Q: What does BEEF-vdW give for Ir1 Se4 Sn1 (P2/m, No. 10)?
A: The energy of formation is -0.31 eV/atom.

Q: What does r2SCAN+rVV10 give for Sc6 Se4 Te1 (C2/m, No. 12)?
A: The computed band gap is 0.00 eV.

Task: estimate the hybrid DFT (HSE06) result for Cu2 O4 Sn1 Zn1 (P-1, No. 2) (ordered P-1 structure).
Answer: density 6.187 g/cm³, mean distance to the nearest neighbour 1.902 Å, lattice constant a 6.365 Å, lattice constant b 7.535 Å and lattice constant c 7.533 Å

Q: What does PET-OMat-S+D3(BJ) (machine-learned potential) give for S1 Sb4 Te2 (R-3m, No. 166) (remark: doubtful: it relaxed to a cell whose proportions differ from the given one's by over 8%)?
A: The lowest optical phonon at the zone centre (negative if imaginary) is 32.57 cm⁻¹.

Task: estimate the r2SCAN+SOC result for SnPb2TeO4Br2 (Amm2) (-1.2% biaxial strain in the (100) plane).
Answer: volume 20.0 Å³/atom

Task: estimate the DFT (PBEsol) result for Ba2 Fe2 H2 O1 Se2 (I4/mmm, No. 139).
Answer: computed band gap 0.00 eV

Task: estimate the DFT (r2SCAN) result for As2 Au3 Lu1 (C2/m, No. 12) (in the LaAu₃As₂ lattice) (remark: doubtful: a control may not isolate what it is meant to, or may not be quite as described).
Answer: density of states within about 0.4 eV of the Fermi level 0.328 states/eV per atom

Task: estimate the optPBE-vdW result for CsCdInCl6 (P312).
Answer: mean electron mass 0.68 m_e

Q: What does hybrid DFT (HSE06) give for Mo3Pt5 (Pmm2) (+3.6% uniaxial strain along [100])?
A: The density of states within about 0.2 eV of the Fermi level is 0.618 states/eV per atom.

Q: What does DFT (PBEsol) give for Cu3 Pt1 (Pm-3m, No. 221) (-1.5% uniaxial deformation along [110])?
A: The volume is 12.4 Å³/atom.

Task: estimate the DFT (PBEsol) result for B1 Fe1 Y1 (P4/nmm, No. 129).
Answer: computed band gap 0.00 eV

Q: What does MACE-MPA-0 (machine-learned potential) give for SrCd2Sb2 (P-3m1)?
A: The bulk modulus is 39 GPa.

Q: What does MACE-MPA-0 (machine-learned potential) give for Mo1 Ni6 Ti8 W1 (I4/mmm, No. 139)?
A: The lowest optical phonon at the zone centre (negative if imaginary) is -98.03 cm⁻¹.

Q: What does r2SCAN+D3(BJ) give for P1 S2 (P-3m1, No. 164)?
A: The bulk modulus is 50 GPa.

Task: estimate the rev-vdW-DF2 result for Hf1 Se6 Ti1 Zr1 (Cm, No. 8).
Answer: volume 23.8 Å³/atom

Q: What does WC give for Co1 F6 Mn1 (R-3, No. 148)?
A: The net moment is 0.00 μB/atom.

Q: What does DFT (r2SCAN) give for Hf1 Si4 W1 Zr2 (Pmm2, No. 25)?
A: The density of states within about 0.2 eV of the Fermi level is 0.460 states/eV per atom.

Task: estimate the r2SCAN+D3(BJ) result for C₁₆H₁₂N₈Se₂ (P-1, No. 2) (at a pressure of 4.5 GPa).
Answer: volume 8.8 Å³/atom

Task: estimate the DFT (r2SCAN) result for Fe1 Li1 Se2 (I4₁/amd, No. 141).
Answer: net moment 0.77 μB/atom

Task: estimate the SCAN result for Cd1 Cs1 Lu1 S3 (Cmcm, No. 63).
Answer: mean electron mass 0.58 m_e

Task: estimate the TM result for Hf3PtS8 (P-3m1).
Answer: computed smallest direct gap 1.483 eV

Q: What does DFT (PBEsol) give for Cr1 N6 Nb3 Zr2 (P3m1, No. 156) (antiferromagnetic order between adjacent (10-10) planes)?
A: The net moment is 0.00 μB/atom.

Q: What does DFT (r2SCAN) give for Cu1 Si1 V2 (Ama2, No. 40)?
A: The density of states within about 0.2 eV of the Fermi level is 0.772 states/eV per atom.

Q: What does MACE-MPA-0 (machine-learned potential) give for Cu1 In1 Sn1 Te4 (Imma, No. 74)?
A: The lowest optical phonon at the zone centre (negative if imaginary) is 14.37 cm⁻¹.

In experiments on CrO2 (rutile, P42/mnm), the density is 4.89 g/cm³ (X-ray density).
Task: estimate the r2SCAN+rVV10 result for CrO2 (R3m).
Answer: density 4.912 g/cm³, mean distance to the nearest neighbour 1.897 Å, lattice constant a 2.608 Å, lattice constant c 14.45 Å and mean distance from the O site to its 3 nearest neighbours 1.897 Å

Q: What does DFT (PBEsol) give for Mn1 Rh10 V1 (Imm2, No. 44) (remark: not the ground state)?
A: The density is 11.81 g/cm³, the mean distance to the nearest neighbour is 2.628 Å, the lattice constant a is 8.035 Å, the lattice constant b is 8.552 Å, the lattice constant c is 4.645 Å and the mean distance from the Mn site to its 12 nearest neighbours is 2.663 Å.

Task: estimate the GFN1-xTB (tight binding) result for Al3 In1 P4 (Amm2, No. 38) (under biaxial strain of -1% in the (100) plane).
Answer: energy relative to the unstrained cell 1.828 meV/atom and mean in-plane stress, positive in tension -1.282 GPa

As measured, SiO2 (P42/mnm) has an optical gap of 8.75 eV (single crystal, 290 K, optical absorption threshold).
Q: What does DD-PBE0 give for pyrite-type silicon dioxide?
A: The computed smallest direct gap is 7.622 eV.

Task: estimate the DFT-LDA result for Al6 Co1 Rh1 W4 (P-3m1, No. 164).
Answer: computed band gap 0.00 eV

Q: What does rev-vdW-DF2 give for Ba2 Bi1 S8 Sb3 (Cm, No. 8)?
A: The hole mass (harmonic mean over directions) is 1.027 m_e.

Q: What does DFT (r2SCAN) give for Mo4 Nb1 W2 (C2/m, No. 12) (at a pressure of 12 GPa)?
A: The volume is 15.4 Å³/atom.

Q: What does rVV10 give for H1 S2 Sb1 (R3m, No. 160)?
A: The computed band gap is 0.00 eV.